DFT results

DFT (PBEsol) predicts that SnCSi2O8 (Pmmm) has a calculated density of 4.922 g/cm^3, a mean NN distance of 1.770 Å, a cell parameter a of 2.728 Å, a unit cell dimension b of 6.217 Å, a lattice parameter c of 6.263 Å and a mean distance between the carbon site and the 6 closest atoms of 1.815 Å. Experimentally, AgCrO2 (R-3m) has a density of 6850 kg/m³, or 6.85 g/cm³ and a = 2.983, c = 18.499 Å (295 K, powder XRD). DFT (PBEsol) gives 3R-silver chromite a calculated density of 6.528 g/cm^3, a mean NN distance of 2.151 Å, a cell parameter a of 2.846 Å, a lattice parameter c of 20.87 Å and a mean distance between the silver site and the 6 closest atoms of 2.846 Å. optB88-vdW gives NiPtSi2 (Pmn2_1) an enthalpy of formation of -0.5 eV atom⁻¹. optB86b-vdW gives PdTh2 (I4/mcm) a D(E) averaged from about 0.2 eV below to about 0.2 eV above EF of 1.104 states/eV per atom. DFT (r2SCAN) gives NZr2 (P4_2/mnm) (at 4 GPa) (remark: doubtful: two programs disagree under PBEsol) a cell parameter a of 5.377 Å and a lattice parameter c of 3.284 Å. DFT-LDA gives Al2GaSb3 (P3m1) a volume per atom of 28 Å^3/atom. DFT (PBE) predicts that a 2D slab of Bi2STe2 (+1.2% uniaxial strain along a shortest lattice vector) has a hole effective mass (harmonic mean over directions) of 0.328 m_e, an elastic strain energy of 0.712 meV per atom and a uniaxial membrane stress (negative in compression) of 0.698 N/m. DFT (PBE) predicts that ordered Mg0.625Zn0.375O (R3m) has a volume per atom of 10 Å^3/atom. MACE-MPA-0 (machine-learned potential) predicts that ordered Ba0.5Sr0.5HfO3 (P4/nbm) has a largest normal-mode wavenumber at the simulation cell's Brillouin-zone center of 777.6 cm^-1 and a ΔE vs. I-42m order of -0.386 meV per atom. PET-OMat-S (machine-learned potential) gives cubic BaTiO3 (Pm-3m) a ΔE (vs. P4mm phase) of 11.71 meV per atom. DFT (r2SCAN) gives MnRhNiGe (F-43m) (on the lattice of MnRhNiSn) a magnetic moment per atom of 1.3 μB/atom. DFT (r2SCAN) gives ordered ZnS0.5Se0.5 (P3m1) an effective mass of electrons of 0.17 m_e. DFT (r2SCAN) gives GeO4Ti (Pnc2) a volume per atom of 10 Å^3/atom. PBE+D3(BJ) predicts that ordered PtS0.75Se0.75Te0.5 (Pm) has a cell parameter a of 4.866 Å, a unit cell dimension b of 3.768 Å, a lattice parameter c of 13.06 Å, a calculated density of 9.489 g/cm^3, a mean NN distance of 2.490 Å and an interaxial angle β in the conventional cell of 90.42 °. rev-vdW-DF2 predicts that MoS8TaW2 (Pmm2) (-1% uniaxial strain along [100]) has a D(E) averaged from about 0.4 eV below to about 0.4 eV above EF of 0.277 states/eV per atom, an elastic strain energy of 1.314 meV per atom and a uniaxial stress σ (positive in tension) of -2.205 GPa. Measurements on Fe (Im-3m) find a saturation moment per atom of 2.22 μB (magnetization). DFT (r2SCAN) gives α-iron a magnetic moment per atom of 2.6 μB/atom. Experiment gives TiSi (Pnma) a = 6.55, b = 3.64, c = 4.99 Å (published cell of synthetic TiSi, on the paper's own axes). Experiment gives unstrained TiSi (orthorhombic, Pnma) a density of 4.32 g/cm³ (theoretical density). DFT (r2SCAN) gives FeB-type titanium monosilicide (+1.6% uniaxial strain along [010]) a cell parameter a of 6.467 Å, a unit cell dimension b of 3.692 Å, a lattice parameter c of 4.981 Å, a calculated density of 4.243 g/cm^3, a mean NN distance of 2.486 Å and a d_min(Si–first shell) of 2.406 Å. PBE+U predicts that CaF6FeNa (P-31c) has an enthalpy of formation of -3.3 eV atom⁻¹. r²SCAN+rVV10 predicts that Ni5Pd2PtSi8 (Pm) (-4.5% biaxial strain in the (100) plane, other dimensions held) has a D(E) averaged from about 0.4 eV below to about 0.4 eV above EF of 0.238 states/eV per atom. When SnSe2 (P-3m1) is measured, the volume is 25.74 Å³/atom (diffraction). DFT-LDA predicts that 1T-tin(IV) selenide (P-3m1) has a volume per atom of 24 Å^3/atom. DFT (PBEsol) predicts that La3Mg (Pm-3m) has an enthalpy of formation of 0.0 eV atom⁻¹. DFT (r2SCAN) predicts that AgAl2Co (P4/mmm) (-3% biaxial strain in the (001) plane) has a magnetic moment per atom of 0.1 μB/atom. DFT (PBEsol) predicts that Cd5S4Se (I-4m2) has an enthalpy of formation of -0.6 eV atom⁻¹. DFT (PBEsol) predicts that BInSb2 (R3m) has a lowest q = 0 optical phonon frequency ν_opt (minus sign if imaginary) of 34.52 cm^-1.